First-principles data

Fe$_{2}$Sr$_{2}$OS$_{2}$F$_{2}$ in I4/mmm / PBE / lattice constant a: 4.031 Å / lattice constant c: 18.26 Å / density: 4.534 g/cm³ / mean distance to the nearest neighbour: 2.361 Å / shortest distance from F to its first shell of neighbours: 2.490 Å / longest distance from F to its first shell of neighbours: 2.490 Å [experiment: a = 4.036, c = 17.991 Å (tetragonal layered oxychalcogenide, 300 K, neutron powder diffraction)]
VRuO$_{4}$ in P2$_{1}$/c, ε$_{biax}$ = -2% in the (001) plane / PBEsol / lattice constant a: 4.689 Å / lattice constant b: 4.673 Å / lattice constant c: 4.869 Å / density: 6.724 g/cm³ / mean distance to the nearest neighbour: 1.912 Å / shortest distance from Ru to its first shell of neighbours: 1.948 Å
MgCu in Pm-3m / r2SCAN / lattice constant a: 3.115 Å / density: 4.825 g/cm³ / mean distance to the nearest neighbour: 2.698 Å / shortest distance from Mg to its first shell of neighbours: 2.698 Å / longest distance from Mg to its first shell of neighbours: 2.698 Å
NaC in I41/acd, +2.25% biaxial strain in the (001) plane / PBE / lattice constant a: 6.934 Å / lattice constant c: 12.47 Å / density: 1.550 g/cm³ / mean distance to the nearest neighbour: 1.954 Å / shortest distance from C to its first shell of neighbours: 1.265 Å / longest distance from C to its first shell of neighbours: 1.265 Å [experiment: unstrained NaC (tetragonal, I41/acd): density = 1.575 g/cm³; unstrained NaC (I41/acd): a = 6.743, c = 12.674 Å (diffraction)]
SnSiO4 in P21/c, at 4 GPa / PBEsol / lattice constant a: 5.239 Å / lattice constant b: 4.527 Å / lattice constant c: 5.248 Å / density: 6.030 g/cm³ / mean distance to the nearest neighbour: 1.814 Å / shortest distance from Sn to its first shell of neighbours: 2.010 Å
Mn$_{3}$ZnO$_{7}$ in R-3, ε$_{biax}$ = +1% in the (0001) plane / PBEsol / lattice constant a: 7.582 Å / lattice constant c: 14.17 Å / density: 4.834 g/cm³ / mean distance to the nearest neighbour: 1.881 Å / shortest distance from O to its first shell of neighbours: 1.851 Å / longest distance from O to its first shell of neighbours: 1.970 Å [experiment: unstrained Mn3ZnO7 (R-3): a = 7.55, c = 14.22 Å (X-ray diffraction)]
SnGeSi2O8 in Imm2, -1% biaxial strain in the (001) plane / PBEsol / lattice constant a: 6.101 Å / lattice constant b: 6.252 Å / lattice constant c: 5.792 Å / density: 5.644 g/cm³ / mean distance to the nearest neighbour: 1.804 Å / shortest distance from O to its first shell of neighbours: 1.756 Å
CuMgO6Zn4 in P3m1, +3% biaxial strain in the (0001) plane / PBE / lattice constant a: 3.377 Å / lattice constant c: 15.27 Å / density: 4.901 g/cm³ / mean distance to the nearest neighbour: 2.015 Å / shortest distance from O to its first shell of neighbours: 1.999 Å / longest distance from O to its first shell of neighbours: 2.053 Å
Sn$_{2}$Mn$_{2}$Y$_{3}$ in Pbcm / PBE / lattice constant a: 6.000 Å / lattice constant b: 8.122 Å / lattice constant c: 13.63 Å
Au$_{4}$NF in P-43m, at 5 GPa / PBEsol (remark: doubtful) / lattice constant a: 4.733 Å / mean distance to the nearest neighbour: 1.992 Å / shortest distance from Au to its first shell of neighbours: 1.963 Å
Ba2BiNbO6 in P4/mmm, at 3 GPa / PBE / lattice constant a: 4.295 Å / lattice constant c: 8.574 Å / density: 7.060 g/cm³ / mean distance to the nearest neighbour: 2.254 Å / shortest distance from Nb to its first shell of neighbours: 1.922 Å / longest distance from Nb to its first shell of neighbours: 2.148 Å
thorium digermanide in I4$_{1}$/amd, ε$_{biax}$ = -2.25% in the (001) plane / r2SCAN / lattice constant a: 3.948 Å / lattice constant c: 17.33 Å / density: 9.276 g/cm³ / mean distance to the nearest neighbour: 2.701 Å / shortest distance from Ge to its first shell of neighbours: 2.488 Å / longest distance from Ge to its first shell of neighbours: 2.818 Å [experiment: unstrained ThGe2 (orthorhombic): density = 8.64 g/cm³; unstrained ThGe2 (α, I41/amd): a = 4.141, c = 14.22 Å (x-ray diffraction)]